Computed values

formula & space group & case & functional & atomic volume [Å³/atom] & experimental value \\
\hline
Ba$_{2}$Pd$_{7}$ & R$\bar{3}$m & - & r²SCAN & 20.1 & - \\
Bi$_{8}$Cd$_{16}$NbSb$_{7}$O$_{48}$ & R3 & - & r2SCANh & 13.7 & - \\
Ca$_{16}$AlSn$_{14}$TaO$_{48}$ & P$\bar{1}$ & spin polarisation off & r2SCANh & 12.1 & - \\
ErIrP & Pnma & - & GGA-PBEsol & 16.2 & - \\
SiSeS & P21/c & - & r2SCAN+D4 & 24.9 & - \\
Ca$_{16}$ScSn$_{14}$O$_{46}$(NO$_{2}$) & P$\bar{1}$ & spin polarisation off & r2SCANh & 12.4 & - \\
ordered TaW$_{2.5}$Mo$_{2.5}$ & C2/m & - & r²SCAN & 16.1 & - \\
Pd$_{15}$P$_{2}$ & R$\bar{3}$ & - & r2SCAN+rVV10 & 14.7 & volume 14.65 Å³/atom (diffraction) \\